MnAl2HfO6 (R3)
functional: HISS
remark: not the ground state
net magnetic moment μ: 0.50 μB/atom

La2YScGa4 (P4/mmm, #123)
functional: GGA-PBEsol
electronic density of states near the Fermi level (within about 0.2 eV): 0.563 states/eV per atom

La2NiAl4Ge2 (I4/mmm)
functional: PET-OMat-S (machine-learned potential)
remark: without LO-TO splitting
highest Γ-point phonon frequency: 360 1/cm

In2Ga2STe5 (Cm), +4.5% biaxial strain in the (100) plane, other dimensions held
functional: HSE06 hybrid DFT
theoretical band-gap energy: 0.71 eV

Sr2Ni2Al (Immm)
functional: MACE-MPA-0 (machine-learned potential)
remark: without LO-TO splitting
highest Γ-point phonon frequency: 303 1/cm

Pd4Ni (R-3m), spins ferromagnetic
functional: r2SCAN meta-GGA
electronic density of states near the Fermi level (within about 0.4 eV): 1.022 states/eV per atom
spin polarisation near the Fermi level: -34.10 %
maximum spin magnetic moment on a single atom: 1.100 μ_B

Rb2Li2SeTe (P4mm)
functional: GGA-PBEsol
ΔHf: -1.12 eV atom⁻¹

HfZrAl4 (F-43m, #216)
functional: GGA-PBEsol
electronic density of states near the Fermi level (within about 0.2 eV): 0.356 states/eV per atom

Fe3Co4Ni5 (Pmm2, #25)
functional: PET-OMat-S (machine-learned potential)
compression modulus: 178 GPa

Sr2NiTeO6 (Immm), spins 120° spiral
functional: PBEsol+U
net magnetic moment μ: 0.00 μB/atom

Ba4Mg4AlGa3 (I4mm, #107)
functional: HSE06 hybrid DFT
theoretical band-gap energy: 0.00 eV

Ti2TaMoRh2 (P4mm, #99)
functional: HSE12s
compression modulus: 183 GPa

BaMgO2 (P4/nmm, #129)
functional: DFT-LDA
effective mass of electrons: 0.47 m_e

LiMgIr4Sn4 (Pmm2, #25)
functional: mTASK
electronic density of states near the Fermi level (within about 0.2 eV): 0.357 states/eV per atom

Hf2Ir (I4/mcm, #140)
functional: r2SCAN meta-GGA
electronic density of states near the Fermi level (within about 0.2 eV): 0.813 states/eV per atom

SrYMg4Pt2 (Amm2, #38)
functional: GGA-PBEsol
theoretical band-gap energy: 0.00 eV

Pb2CdBr6 (P-31m, #162)
functional: HSEsol
theoretical Eg^dir: 3.546 eV

Ti3Mo4 (I4/mmm, #139), ε_biax = +0.8% in the (001) plane
functional: HSEsol
volume per atom: 15.6 Å^3/atom

C5H8BrIN2OS (P-1, #2)
functional: r²SCAN+D3(BJ)
unit-cell parameter a: 7.704 angstrom
lattice parameter b: 8.652 angstrom
unit-cell parameter c: 9.270 angstrom
density ρ: 2.366 g cm⁻³
avg. NN distance rNN: 1.310 angstrom
experiment: a = 7.786, b = 8.719, c = 9.403 Å (single crystal, 293 K, single-crystal X-ray diffraction, on the paper's own axes)

In5Ga2PSb6 (R3m), -1% biaxial strain in the (0001) plane
functional: vdW-DF2
volume per atom: 35.8 Å^3/atom

Pt4Ni2Pd3 (Immm, #71)
functional: MACE-MPA-0 (machine-learned potential)
volume per atom: 14.6 Å^3/atom

In7GaTe3Se5 (P3m1), at 4.5 GPa
functional: PBEsol0
theoretical Eg^dir: 1.313 eV

ZnSb2Te (R3m, #160)
functional: BEEF-vdW
ΔHf: -0.17 eV atom⁻¹

LaAuO3 (Pm-3m, #221)
functional: vdW-DF-cx
minimum optical phonon frequency ω_min at the Γ point (imaginary modes negative): -135.8 1/cm

ScCoC2 (Amm2, #38)
functional: GGA-PBEsol
minimum optical phonon frequency ω_min at the Γ point (imaginary modes negative): 223.9 1/cm

Mg6CdAl (P4/mmm)
functional: SevenNet-l3i5 (machine-learned potential)
volume per atom: 21.5 Å^3/atom

Ca2CuGa3Al4 (P-4m2, #115)
functional: HSE06 hybrid DFT
compression modulus: 65 GPa

Li14MnCuO9 (P3, #143), ε_biax = +2% in the (0001) plane
functional: HSE06 hybrid DFT
maximum spin magnetic moment on a single atom: 3.997 μ_B

AuNi2InSb (P3m1, #156)
functional: r²SCAN+rVV10
volume per atom: 16.8 Å^3/atom

SrCaTi4O8 (Amm2, #38)
functional: HSE06 hybrid DFT
remark: doubtful
theoretical Eg^dir: 0.745 eV

alpha-BiFeO3, +1.8% [0001]/[11-20] shear strain
functional: HSE06 hybrid DFT
effective mass of electrons: 2.05 m_e

Hf3Zr3AgSb2 (P-62m, #189)
functional: mBEEF
theoretical band-gap energy: 0.00 eV